When trigonal NiZnInP (space group P3m1, no. 156) is calculated with GGA-PBE, the crystal density is 6.378 g cm⁻³, the mean nearest-neighbour distance is 2.384 Å, the lattice constant a is 3.776 Å, the cell length c is 5.690 Å and the mean P-site bond distance (CN = 9) is 2.703 Å.
We ran r²SCAN on Mg3Zn3STe5 (space group P3m1) and found that its crystal density is 4.457 g cm⁻³, its mean nearest-neighbour distance is 2.619 Å, its lattice constant a is 4.344 Å, its cell length c is 21.41 Å and its mean Mg-site bond distance (CN = 4) is 2.680 Å.
When orthorhombic SrSnO3 (space group Pnma, no. 62) is calculated with GGA-PBEsol, the crystal density is 6.357 g cm⁻³, the mean nearest-neighbour distance is 2.155 Å, the lattice constant a is 5.746 Å, the lattice parameter b is 8.090 Å, the cell length c is 5.717 Å and the mean Sn-site bond distance (CN = 6) is 2.071 Å. In the lab, it shows a density of 6.56 g/cm³ (orthorhombic, powder, X-ray density) and a = 5.705, b = 8.068, c = 5.704 Å (powder XRD, on the paper's own axes).
We ran GGA-PBEsol on tetragonal Ca2TiGeP4 (space group I-4, no. 82) and found that its crystal density is 3.005 g cm⁻³, its mean nearest-neighbour distance is 2.471 Å, its lattice constant a is 6.791 Å, its cell length c is 7.778 Å and its mean P-site bond distance (CN = 2) is 2.337 Å.
We ran GGA-PBE on HfSiO4 (space group Cmmm) and found that its crystal density is 7.188 g cm⁻³, its mean nearest-neighbour distance is 1.863 Å, its lattice constant a is 6.388 Å, its lattice parameter b is 6.580 Å, its cell length c is 2.974 Å and its mean Hf-site bond distance (CN = 6) is 2.074 Å. In experiments on HfSiO4 (hafnon (zircon type), I41/amd), the density is 6.97 g/cm³.
When orthorhombic Al2AsSb (space group Ima2, no. 46) is calculated with GGA-PBEsol, the crystal density is 3.998 g cm⁻³, the mean nearest-neighbour distance is 2.522 Å, the lattice constant a is 8.378 Å, the lattice parameter b is 8.387 Å and the cell length c is 11.85 Å.
When monoclinic W4S5Se3 (space group Cm, no. 8) is calculated with PBE+D3(BJ), the crystal density is 8.565 g cm⁻³, the mean nearest-neighbour distance is 2.439 Å, the lattice constant a is 25.38 Å, the lattice parameter b is 3.200 Å, the cell length c is 5.540 Å and the β (conventional cell) is 102.6 deg.
We ran LDA on trigonal In3Al3AsSb5 (space group P3m1, no. 156) and found that its crystal density is 5.100 g cm⁻³, its mean nearest-neighbour distance is 2.667 Å, its lattice constant a is 4.395 Å, its cell length c is 21.59 Å and its mean As-site bond distance (CN = 4) is 2.616 Å.
We ran GGA-PBEsol on monoclinic Pb3P2O8 (space group C2, no. 5) and found that its crystal density is 7.412 g cm⁻³, its mean nearest-neighbour distance is 1.752 Å, its lattice constant a is 9.052 Å, its lattice parameter b is 5.976 Å, its cell length c is 7.348 Å and its β (conventional cell) is 113.8 deg. When Pb3P2O8 (C2/c) is measured, the density is 7.45 g/cm³.
When tetragonal ZrO2 (space group P42/nmc, no. 137) is calculated with GGA-PBE, the crystal density is 5.907 g cm⁻³, the mean nearest-neighbour distance is 2.078 Å, the lattice constant a is 3.621 Å, the cell length c is 5.283 Å and the shortest interatomic distance involving Zr is 2.078 Å. As measured, it has a density of 6.1 g/cm³ (tetragonal, theoretical density) and a = 3.599, c = 5.159 Å (powder X-ray diffraction).
When monoclinic YAlGa4N6 (space group Cm, no. 8) is calculated with GGA-PBE, the crystal density is 5.299 g cm⁻³, the mean nearest-neighbour distance is 1.958 Å, the lattice constant a is 5.737 Å, the lattice parameter b is 9.930 Å, the cell length c is 5.268 Å and the β (conventional cell) is 90.16 deg.
We ran GGA-PBE on spinel ZnIn2O4 (space group Fd-3m, no. 227) (+2.4% uniaxial strain along [001]) and found that its crystal density is 6.378 g cm⁻³, its mean nearest-neighbour distance is 2.104 Å, its shortest Zn–neighbor distance in the first coordination shell is 2.065 Å, its first-shell Zn bond distance (max.) is 2.065 Å and its average transverse strain is -0.814 %.
When trigonal Al4B4Sb5As3 (space group P3m1, no. 156) is calculated with GGA-PBE, the crystal density is 4.683 g cm⁻³, the mean nearest-neighbour distance is 2.347 Å, the lattice constant a is 3.905 Å, the cell length c is 26.43 Å and the mean Sb-site bond distance (CN = 4) is 2.468 Å.
We ran GGA-PBEsol on Pb2GeSiO8 (space group P3m1) and found that its crystal density is 3.622 g cm⁻³, its mean nearest-neighbour distance is 1.799 Å, its lattice constant a is 5.664 Å, its cell length c is 10.61 Å and its mean Pb-site bond distance (CN = 4) is 1.996 Å.
We ran GGA-PBEsol on cubic LiAg7 (space group Fm-3m, no. 225) and found that its crystal density is 9.664 g cm⁻³, its mean nearest-neighbour distance is 2.850 Å, its lattice constant a is 8.061 Å and its mean Ag-site bond distance (CN = 12) is 2.850 Å.
When CuScO2 (space group P4/mmm) is calculated with PBE+D3(BJ), the crystal density is 5.599 g cm⁻³, the mean nearest-neighbour distance is 2.038 Å, the lattice constant a is 3.846 Å, the cell length c is 2.818 Å and the mean Sc-site bond distance (CN = 4) is 2.384 Å.
We ran GGA-PBE on rhombohedral GaBP2 (space group R3m, no. 160) and found that its crystal density is 3.680 g cm⁻³, its mean nearest-neighbour distance is 2.100 Å, its lattice constant a is 3.547 Å, its cell length c is 35.42 Å and its mean Ga-site bond distance (CN = 4) is 2.288 Å.
We ran GGA-PBE on trigonal Ru3Cu2 (space group P-3m1, no. 164) and found that its crystal density is 9.988 g cm⁻³, its mean nearest-neighbour distance is 2.438 Å, its lattice constant a is 4.048 Å, its cell length c is 5.040 Å and its mean Cu-site bond distance (CN = 11) is 2.586 Å.
We ran GGA-PBE on L12 Pd3Fe (space group Pm-3m) (+1.2% biaxial strain in the (001) plane) and found that its crystal density is 10.51 g cm⁻³, its mean nearest-neighbour distance is 2.745 Å, its shortest Fe–neighbor distance in the first coordination shell is 2.745 Å, its first-shell Fe bond distance (max.) is 2.782 Å and its lattice strain Δd/d0 of the (001) planes is -1.503 %.
We ran GGA-PBE on cubic Li3In (space group Fm-3m, no. 225) and found that its crystal density is 3.069 g cm⁻³, its mean nearest-neighbour distance is 2.878 Å, its lattice constant a is 6.646 Å and its mean In-site bond distance (CN = 8) is 2.878 Å.
When tetragonal CuZnS2 (space group P-4m2, no. 115) is calculated with r²SCAN, the crystal density is 4.359 g cm⁻³, the mean nearest-neighbour distance is 2.274 Å, the lattice constant a is 3.693 Å, the cell length c is 5.392 Å and the mean Cu-site bond distance (CN = 4) is 2.262 Å.
We ran GGA-PBEsol on hexagonal ThPt5 (space group P6/mmm, no. 191) and found that its crystal density is 18.49 g cm⁻³, its mean nearest-neighbour distance is 2.744 Å, its lattice constant a is 5.345 Å, its cell length c is 4.382 Å and its mean first-shell distance at the Pt site is 2.678 Å.
When α-quartz GeO2 is calculated with GGA-PBEsol, the crystal density is 4.245 g cm⁻³, the lattice constant a is 4.980 Å, the cell length c is 5.717 Å and the shortest interatomic distance involving Ge is 1.769 Å. In the lab, it shows a density of 4.2797 g/cm³ (α-quartz type, 299 K, X-ray density) and a = 4.987, c = 5.652 Å (α-quartz type, 299 K).
We ran PBE+D3(BJ) on trigonal NaGaSSe (space group P3m1, no. 156) and found that its crystal density is 3.329 g cm⁻³, its mean nearest-neighbour distance is 2.538 Å, its lattice constant a is 3.734 Å, its cell length c is 16.84 Å and its mean Na-site bond distance (CN = 4) is 2.838 Å.
We ran GGA-PBE on hexagonal CuO (space group P63mc, no. 186) and found that its crystal density is 5.689 g cm⁻³, its mean nearest-neighbour distance is 1.933 Å, its lattice constant a is 3.152 Å, its cell length c is 5.395 Å and its mean Cu-site bond distance (CN = 4) is 1.964 Å. In the lab, CuO (monoclinic, C2/c) shows a density of 6.4 g/cm³ (298 K).
When defect chalcopyrite HgGa2Te4 (space group I-4, no. 82) is calculated with r²SCAN, the crystal density is 6.167 g cm⁻³, the mean nearest-neighbour distance is 2.670 Å, the lattice constant a is 6.208 Å, the cell length c is 11.88 Å and the mean Te-site bond distance (CN = 3) is 2.711 Å. In the lab, it shows a density of 6.42 g/cm³ (tetragonal defect chalcopyrite type, directly measured density) and a = 6.025 Å (tetragonal defect chalcopyrite type).
When monoclinic KLiMn3O6 (space group C2, no. 5) is calculated with GGA-PBEsol, the crystal density is 3.983 g cm⁻³, the mean nearest-neighbour distance is 1.977 Å, the lattice constant a is 5.370 Å, the lattice parameter b is 8.465 Å, the cell length c is 5.887 Å and the β (conventional cell) is 107.1 deg.
We ran GGA-PBEsol on Cd3BeS3Se (space group R3m) and found that its crystal density is 4.825 g cm⁻³, its mean nearest-neighbour distance is 2.294 Å, its lattice constant a is 7.943 Å, its cell length c is 9.853 Å and its mean Be-site bond distance (CN = 4) is 2.168 Å.
When orthorhombic BaSnO2 (space group Cmc21, no. 36) is calculated with rVV10, the crystal density is 6.066 g cm⁻³, the mean nearest-neighbour distance is 2.256 Å, the lattice parameter b is 5.454 Å and the cell length c is 11.04 Å.
When AgZn2OH3 (space group P4/mmm) is calculated with GGA-PBEsol, the crystal density is 5.574 g cm⁻³, the mean nearest-neighbour distance is 1.979 Å, the lattice constant a is 3.957 Å, the cell length c is 4.901 Å and the mean Zn-site bond distance (CN = 4) is 1.979 Å.
When GaY2N3 (space group P3m1) is calculated with GGA-PBEsol, the crystal density is 5.099 g cm⁻³, the mean nearest-neighbour distance is 2.098 Å, the lattice constant a is 3.536 Å, the cell length c is 8.710 Å and the mean Y-site bond distance (CN = 4) is 2.219 Å.
We ran GGA-PBEsol on Ga3AlN2As2 (space group Cmm2) and found that its crystal density is 5.303 g cm⁻³, its mean nearest-neighbour distance is 2.100 Å, its lattice constant a is 7.111 Å, its lattice parameter b is 7.185 Å, its cell length c is 5.075 Å and its mean As-site bond distance (CN = 4) is 2.372 Å.